We ran PET-MAD-S 1.6 (machine-learned potential) on cubic strontium magnesium tungstate and found that its volume per atom is 12.4 Å³/atom.

When orthorhombic Co2VTi (Pmm2, orthorhombic) (-1.2% (001) biaxial strain) is calculated with PBE, the volume per atom is 12.3 Å³/atom.

We ran PBE on CsAuSe (Cmcm) and found that its volume per atom is 40.3 Å³/atom. In experiments on CsAuSe (Cmcm), the volume is 35.34 Å³/atom (diffraction).

When monoclinic Cd3SSe2 (Cm, monoclinic) is calculated with SevenNet-0 (machine-learned potential), the volume per atom is 28.7 Å³/atom.

When In2S3 (R-3m) (-1.5% biaxial strain in the (0001) plane) is calculated with PET-OMat-S+D3(BJ) (machine-learned potential), the volume per atom is 21.8 Å³/atom. Measurements on unstrained In2S3 (R-3c) find a volume of 21.83 Å³/atom (diffraction).

We ran PBE on hexagonal Au5Sr (P6/mmm, hexagonal) (-0.75% strain applied along the [0001] axis) and found that its volume per atom is 21.9 Å³/atom. In experiments on unstrained Au5Sr (P6/mmm), the volume is 21.10 Å³/atom (diffraction).

When LaPt5 (P6/mmm) is calculated with optB88-vdW, the volume per atom is 19.2 Å³/atom. Experiment gives it a volume of 18.42 Å³/atom (diffraction).

We ran RPBE on CuAu-ordered In0.5Ga0.5Sb and found that its volume per atom is 34.4 Å³/atom.